PBE+D3(BJ) predicts that t-Te ((0001) biaxial strain, ε = -0.75%) has an a of 4.278 Å, a c of 6.009 Å, a density of 6.675 g/cm3, an average distance from each atom to its closest neighbor of 2.920 Å, a shortest Te nearest-neighbour distance of 2.920 Å and a distance from Te to its farthest first-shell neighbor of 2.920 Å. In experiments on unstrained Te (P3121), a = 4.458, c = 5.927 Å (powder, X-ray diffraction reference card). In experiments on unstrained Te (hexagonal (trigonal symmetry), P3121), the density is 6.24 g/cm³ (298 K).

GGA-PBE predicts that NbN (Fm3̄m, cubic) (under an applied pressure of 5 GPa) has an a of 4.400 Å, a density of 8.339 g/cm3, an average distance from each atom to its closest neighbor of 2.200 Å, a shortest N nearest-neighbour distance of 2.200 Å, a distance from N to its farthest first-shell neighbor of 2.200 Å and a relative change in volume ΔV/V0 of -1.557 %. Experiment gives NbN (B1 (NaCl), Fm-3m) at ambient pressure a density of 8.43 g/cm³. Experiment gives NbN (cubic, Fm-3m) at ambient pressure a = 4.39 Å (298 K).

GGA-PBE gives La₄CrGa₆Ge₆ (Im3̄m, cubic) an a of 8.925 Å.

GGA-PBEsol predicts that CoAuNi₂Si₄ (Pm, monoclinic) ((001) biaxial strain, ε = -2%) has an a of 5.132 Å, a lattice parameter b of 3.369 Å, a c of 5.817 Å, a density of 8.019 g/cm3, an average distance from each atom to its closest neighbor of 2.284 Å and a shortest Au nearest-neighbour distance of 2.390 Å.

GGA-PBEsol predicts that ScBa₂NbO₆ (P4/mmm, tetragonal) ((001) biaxial strain, ε = +1.5%) has an a of 4.160 Å, a c of 8.200 Å, a density of 5.949 g/cm3, an average distance from each atom to its closest neighbor of 2.181 Å, a shortest Nb nearest-neighbour distance of 1.927 Å and a distance from Nb to its farthest first-shell neighbor of 2.080 Å.

GGA-PBEsol gives PtS (P42/mmc) (+1% biaxial strain in the (001) plane) an a of 3.509 Å, a c of 6.017 Å, a density of 10.18 g/cm3, an average distance from each atom to its closest neighbor of 2.311 Å, a shortest Pt nearest-neighbour distance of 2.311 Å and a distance from Pt to its farthest first-shell neighbor of 2.311 Å. In the lab, unstrained PtS (cooperite, P42/mmc) shows a density of 10.254 g/cm³ (298 K, X-ray diffraction). In the lab, unstrained PtS (tetragonal, P42/mmc) shows a = 3.48, c = 6.11 Å (X-ray diffraction).

GGA-PBEsol gives CuSe₂ (Pnnm, orthorhombic) ((001) biaxial strain, ε = +0.8%) an a of 5.014 Å, a lattice parameter b of 6.161 Å, a c of 3.690 Å, a density of 6.454 g/cm3, an average distance from each atom to its closest neighbor of 2.419 Å and a shortest Se nearest-neighbour distance of 2.367 Å. Measurements on CuSe2 (Pnnm) find a = 5.025, b = 6.194, c = 3.745 Å (diffraction, on the paper's own axes).

GGA-PBEsol gives rock salt GeSe an a of 5.561 Å, a density of 5.856 g/cm3 and an average distance from each atom to its closest neighbor of 2.780 Å. As measured, GeSe (Fm-3m) has a = 5.73 Å (high-temperature cubic B1). As measured, GeSe (Pnma) has a density of 5.6 g/cm³.

PBE+D3(BJ) predicts that orthorhombic SiS2 (Ibam) has an a of 5.407 Å, a lattice parameter b of 9.564 Å, a c of 5.527 Å, a density of 2.143 g/cm3, an average distance from each atom to its closest neighbor of 2.142 Å and a shortest Si nearest-neighbour distance of 2.142 Å. In experiments on it, a = 5.564 Å (structure determination, on the paper's own axes) and the density is 2.04 g/cm³ (orthorhombic).

GGA-PBEsol predicts that Mg₃CdZn₂O₆ (Cm, monoclinic) (uniaxially strained by -3% along [010]) has an a of 17.52 Å, a lattice parameter b of 3.208 Å, a c of 5.297 Å, a density of 4.598 g/cm3, an average distance from each atom to its closest neighbor of 1.979 Å and a shortest Zn nearest-neighbour distance of 1.958 Å.

GGA-PBE gives Cu₂TlTe₂ (I4/mmm, tetragonal) ((001) biaxial strain, ε = +1%) an a of 4.072 Å, a c of 15.54 Å, a density of 7.562 g/cm3, an average distance from each atom to its closest neighbor of 2.839 Å, a shortest Te nearest-neighbour distance of 2.643 Å and a distance from Te to its farthest first-shell neighbor of 2.643 Å. Experiment gives unstrained Cu2TlTe2 (I4/mmm) c = 15.21 Å (single crystal, single-crystal X-ray diffraction).

r2SCAN meta-GGA gives InGaO₃ (R3̄, rhombohedral) ((0001) biaxial strain, ε = -0.5%) an a of 5.212 Å, a c of 14.20 Å, a density of 6.933 g/cm3, an average distance from each atom to its closest neighbor of 1.984 Å, a shortest Ga nearest-neighbour distance of 1.954 Å and a distance from Ga to its farthest first-shell neighbor of 2.062 Å.

rev-vdW-DF2 predicts that CrVN₂Cl₂ (P6̄m2, hexagonal) (remark: not the ground state) has an a of 3.214 Å, a c of 10.48 Å, a density of 3.573 g/cm3 and an average distance from each atom to its closest neighbor of 2.062 Å.

GGA-PBE predicts that α-Ta₂C (under an applied pressure of 20 GPa) has an a of 3.054 Å, a c of 4.857 Å, a density of 15.83 g/cm3, an average distance from each atom to its closest neighbor of 2.158 Å, a shortest Ta nearest-neighbour distance of 2.158 Å and a distance from Ta to its farthest first-shell neighbor of 2.158 Å. In the lab, Ta2C (P-3m1) at ambient pressure shows a = 3.097, c = 4.94 Å and a density of 15.1 g/cm³ (298 K).

GGA-PBEsol predicts that Be₁₂V (I4/mmm, tetragonal) ((001) biaxial strain, ε = +1%) has an a of 7.291 Å, a c of 4.137 Å, a density of 2.403 g/cm3, an average distance from each atom to its closest neighbor of 2.161 Å, a shortest V nearest-neighbour distance of 2.544 Å and a distance from V to its farthest first-shell neighbor of 2.777 Å. As measured, unstrained Be12V (I4/mmm) has a density of 2.39 g/cm³ (298 K). As measured, unstrained Be12V (I4/mmm) has a = 7.251, c = 4.186 Å (X-ray diffraction).

r2SCAN meta-GGA gives In6WO12 (R-3) an a of 9.536 Å, a c of 8.973 Å, a density of 7.506 g/cm3, an average distance from each atom to its closest neighbor of 2.024 Å, a shortest O nearest-neighbour distance of 1.933 Å and a distance from O to its farthest first-shell neighbor of 2.255 Å. Experiment gives it a = 9.48, c = 8.941 Å (rhombohedral, powder, X-ray diffraction).

GGA-PBE predicts that Zr₁₀MnSnAs₄ (I422, tetragonal) has an a of 10.77 Å and a c of 5.494 Å.

GGA-PBE gives Sc₄InN₅ (R3̄m, rhombohedral) ((0001) biaxial strain, ε = +2.4%) an a of 3.308 Å, a c of 38.85 Å, a density of 4.934 g/cm3, an average distance from each atom to its closest neighbor of 2.296 Å, a shortest In nearest-neighbour distance of 2.355 Å and a distance from In to its farthest first-shell neighbor of 2.355 Å.

r2SCAN meta-GGA predicts that a 2D slab of H₂FeO₂ has an a of 3.229 Å, an out-of-plane distance between the outermost atoms of 3.969 Å, a shortest Fe nearest-neighbour distance of 2.127 Å and a distance from Fe to its farthest first-shell neighbor of 2.127 Å.

r2SCAN meta-GGA gives Ta₂MoVC₄ (C2/m, monoclinic) ((001) biaxial strain, ε = -1%) an a of 10.07 Å, a lattice parameter b of 3.071 Å, a c of 5.420 Å, a density of 11.21 g/cm3, an average distance from each atom to its closest neighbor of 2.151 Å and a shortest C nearest-neighbour distance of 2.126 Å.

GGA-PBEsol predicts that InGaAl₄N₆ (Cm, monoclinic) (uniaxially strained by -1.5% along [100]) has an a of 11.57 Å, a lattice parameter b of 3.193 Å, a c of 7.598 Å, a density of 4.608 g/cm3, an average distance from each atom to its closest neighbor of 1.906 Å and a shortest Al nearest-neighbour distance of 1.854 Å.

GGA-PBE gives Ru3IrCo3 (P3m1) (-2% uniaxial strain along [0001]) an a of 2.685 Å, a c of 28.44 Å, a density of 12.57 g/cm3, an average distance from each atom to its closest neighbor of 2.524 Å, a shortest Ru nearest-neighbour distance of 2.511 Å and a distance from Ru to its farthest first-shell neighbor of 2.685 Å.

GGA-PBE gives CuSbOS (R3m) an a of 3.903 Å, a c of 16.12 Å, a density of 5.467 g/cm3, an average distance from each atom to its closest neighbor of 2.269 Å, a shortest S nearest-neighbour distance of 2.283 Å and a distance from S to its farthest first-shell neighbor of 2.484 Å.

GGA-PBE gives TaNbN₂ (C2, monoclinic) ((010) biaxial strain, ε = +0.5%) an a of 10.84 Å, a lattice parameter b of 5.219 Å, a c of 5.865 Å, a density of 10.78 g/cm3, an average distance from each atom to its closest neighbor of 2.093 Å and a shortest Ta nearest-neighbour distance of 2.044 Å.

GGA-PBEsol gives NbP (I4₁md, tetragonal) ((001) biaxial strain, ε = -1%) an a of 3.286 Å, a c of 11.40 Å, a density of 6.683 g/cm3, an average distance from each atom to its closest neighbor of 2.510 Å, a shortest P nearest-neighbour distance of 2.510 Å and a distance from P to its farthest first-shell neighbor of 2.513 Å. As measured, unstrained NbP (non-centrosymmetric tetragonal, I41md) has a = 3.335, c = 11.379 Å (300 K, powder XRD). As measured, unstrained NbP (tetragonal, I41md) has a density of 6.5 g/cm³ (298 K).

GGA-PBE gives Mg₂ScGa₃O₈ (Cm, monoclinic) ((001) biaxial strain, ε = +0.75%) an a of 17.18 Å, a lattice parameter b of 3.310 Å, a c of 5.657 Å, a density of 4.477 g/cm3, an average distance from each atom to its closest neighbor of 1.974 Å and a shortest Ga nearest-neighbour distance of 1.886 Å.

GGA-PBEsol predicts that ZrTiPd₂Sn₂ (P4̄m2, tetragonal) (under an applied pressure of 4 GPa) has an a of 4.358 Å, a c of 6.166 Å, a density of 8.355 g/cm3, an average distance from each atom to its closest neighbor of 2.661 Å, a shortest Zr nearest-neighbour distance of 2.696 Å and a distance from Zr to its farthest first-shell neighbor of 2.696 Å.

GGA-PBEsol gives Sc2InGaO6 (R3) an a of 5.263 Å, a c of 14.16 Å, a density of 5.435 g/cm3, an average distance from each atom to its closest neighbor of 2.014 Å, a shortest O nearest-neighbour distance of 1.958 Å and a distance from O to its farthest first-shell neighbor of 2.266 Å.

GGA-PBE predicts that Nd₃Co₁₁B₄ (P6/mmm, hexagonal) has an a of 5.129 Å and a c of 9.714 Å. Experimentally, Nd3Co11B4 (P6/mmm) has a = 5.129, c = 9.772 Å (diffraction).

PBE+U predicts that Sr₂NiAsO₆ (Fm3̄m, cubic) has an a of 7.836 Å.

rev-vdW-DF2 gives 2H-WTe2 (P63/mmc) (-4.5% biaxial strain in the (0001) plane) an a of 3.390 Å, a c of 14.45 Å, a density of 10.14 g/cm3, an average distance from each atom to its closest neighbor of 2.722 Å, a shortest W nearest-neighbour distance of 2.722 Å and a distance from W to its farthest first-shell neighbor of 2.722 Å. When unstrained WTe2 (Pmn21) is measured, the density is 9.43 g/cm³.

r2SCAN meta-GGA predicts that La₂LuAlO₆ (C2/m, monoclinic) (uniaxially strained by -0.8% along [001]) has an a of 9.709 Å, a lattice parameter b of 5.631 Å, a c of 5.628 Å, a density of 7.513 g/cm3, an average distance from each atom to its closest neighbor of 2.034 Å and a shortest O nearest-neighbour distance of 1.904 Å.